{"compound": "−2.2%-strained heterostructure on GaN with the barrier sequence (AlN)_10(GaN)_1, a top contact of TiN and In incorporated in channel plane 4", "method": "Our DFT code (PBE)", "remark": "planes in order from the GaN", "sheet concentration Ns [10¹²/cm²]": 25.3, "⟨ΦB⟩ [eV]": 1.88, "min. buckling of a nitride atomic layer [Å]": 0.61, "2DEG depth [Å]": 8.11, "subband spacing [eV]": 1.17}
{"compound": "YZrSi2", "space_group": "No. 59", "method": "r2SCAN meta-GGA", "magnetic moment per atom [μB per atom]": 0.00}
{"compound": "Cs2NaBiBr6", "space_group": "No. 225", "method": "r2SCAN meta-GGA", "formation energy [eV per atom]": -1.57}
{"compound": "K6CuAsO2", "space_group": "C2/m", "method": "DD-r2SCANH with spin-orbit coupling", "offset of the lowest direct gap above the band gap computed with DD-r²SCANH [eV]": 0.06}
{"compound": "Al8Ga28N36 containing beryllium as an impurity", "method": "HSE06 configuration-coordinate curves (equal parabolas), with PBE+U band edges corrected to HSE06", "nonradiative hole capture barrier [eV]": 0.00142}
{"compound": "Li2Ca3Mg2F12", "space_group": "I41/acd", "method": "r2SCAN meta-GGA", "magnetic moment per atom [μB per atom]": 0.00}
{"compound": "NaMoO2(PO4)", "space_group": "No. 70", "system": "compare: structure", "method": "DFT-LDA", "V0 (LDA) [Å3/atom]": 13.98, "LDA-calculated formation enthalpy ΔHf at 0 K [eV per atom]": -2.368, "measured": "NaMoO2(PO4) (P21/c): volume = 12.76 Å³/atom (diffraction)"}
{"compound": "NbOF3", "space_group": "No. 155", "method": "r2SCAN+rVV10", "magnetic moment per atom [μB per atom]": 0.00}
{"compound": "PbGeTeO6", "space_group": "No. 149", "method": "r2SCAN+rVV10", "magnetic moment per atom [μB per atom]": 0.00}
{"compound": "SnSi37", "space_group": "No. 146", "system": "start: r²SCAN", "method": "GW (G0W0@r2SCAN)", "calculated band gap [eV]": 1.27}
{"compound": "Rh2BeTe(001) slab", "space_group": "No. 129", "method": "PET-MAD, on a structure that it relaxed and DFT didn't", "O adsorption energy from a machine-learned potential (structure relaxed with the same potential) [eV]": 2.68, "MLIP adsorption energy of OH (MLIP-relaxed structure) [eV]": 1.39, "ΔE_O* − ΔE_OH* (ML potential, structure optimized with the same potential) [eV]": 1.30}
{"compound": "Na4BaO3", "space_group": "No. 156", "method": "DFT (PBEsol)", "magnetic moment per atom [μB per atom]": 0.00}
{"compound": "Sn2GeN4(110) slab", "space_group": "No. 227", "method": "r2SCAN+rVV10", "remark": "may be polar", "specific surface energy [J/m²]": 2.16}
{"compound": "Sr2SiSe4", "space_group": "P21/m", "method": "HSE06 hybrid DFT", "calculated minimum direct energy gap [eV]": 3.18}
{"compound": "KCoO2", "space_group": "P4/nmm", "method": "r2SCAN+U", "crystal density [g/cm³]": 3.78, "decomposition energy (negative if stable) [meV/atom]": -36, "measured": "density = 3.65 g/cm³ (tetragonal, powder, directly measured, not X-ray density)"}
{"compound": "LiMg2AlO4", "space_group": "No. 65", "method": "r2SCAN meta-GGA", "crystal density [g/cm³]": 3.50, "decomposition energy (negative if stable) [meV/atom]": 11, "cohesive energy per atom [eV per atom]": 5.45}
{"compound": "BaLa3Te4", "space_group": "No. 221", "method": "r2SCAN+rVV10", "volume per atom [Å3/atom]": 35.5}
{"compound": "Rb2Cu9S6", "space_group": "No. 25", "method": "r2SCAN meta-GGA", "crystal density [g/cm³]": 4.91, "decomposition energy (negative if stable) [meV/atom]": 20, "cohesive energy per atom [eV per atom]": 3.68, "D(EF) [per eV per atom]": 0.22}
{"compound": "orthorhombic PtSi", "space_group": "Pnma", "method": "r2SCAN meta-GGA", "magnetic moment per atom [μB per atom]": 0.00}
{"compound": "Al9Ga27N36 containing carbon as an impurity", "method": "HSE06 level and multiphonon plus radiative capture, with detailed balance", "DLTS peak position [K]": 503}
{"compound": "GaSe doped to 10^17.2 cm⁻³ with cadmium and grown at 900 °C in 10^−2.5 bar of hydrogen with the anion chemical potential a fraction 1 of the way from the anion-poor to the anion-rich limit", "method": "VASP (PBEsol)", "log10 of the hole concentration in cm⁻³": 16.81, "decimal logarithm of the compensation charge density in cm⁻³": 16.93, "dopant supersaturation [eV]": -0.305}
{"compound": "MgPd2Ga(110) slab", "space_group": "No. 225", "method": "r2SCAN meta-GGA", "vacuum work function [eV]": 4.38}
{"compound": "SmPt3Si", "space_group": "P4mm", "method": "r2SCAN meta-GGA", "volume per atom [Å3/atom]": 18.0}
{"compound": "inverse perovskite Ca3TlN", "method": "r2SCAN+rVV10", "magnetic moment per atom [μB per atom]": 0.00}